As measured, Hg3Te2Br2 (I213) has a band gap of 2.5 eV. According to DFT-HSE06, Hg3Te2Br2 [I213] has a calculated band gap of 2.66 eV.

According to r²SCANh, trigonal CaZn₂As₂ [P3̄m1] has a calculated band gap of 1.38 eV.

At the DFT-HSE06 level, orthorhombic BaCuScSe₃ [Cmcm] shows a calculated band gap of 1.43 eV.

At the r²SCAN+rVV10 level, monoclinic lithium orthogermanate (Li₄GeO₄) [C2] shows a calculated band gap of 4.91 eV.

At the DFT-HSE06 level, monoclinic tin thiohypodiphosphate (Sn₂P₂S₆) [C2/m] shows a calculated band gap of 3.04 eV.

According to DFT-HSE06, 1T-Lu2CCl2 [P-3m1] has a calculated band gap of 1.65 eV.

At the r²SCAN+rVV10 level, triclinic Pt₃BrCl₅ [P1] shows a calculated band gap of 1.48 eV.

According to evGW0, CuAu-ordered Ga₀.₅Al₀.₅As [P4̄m2] has a calculated band gap of 2.17 eV.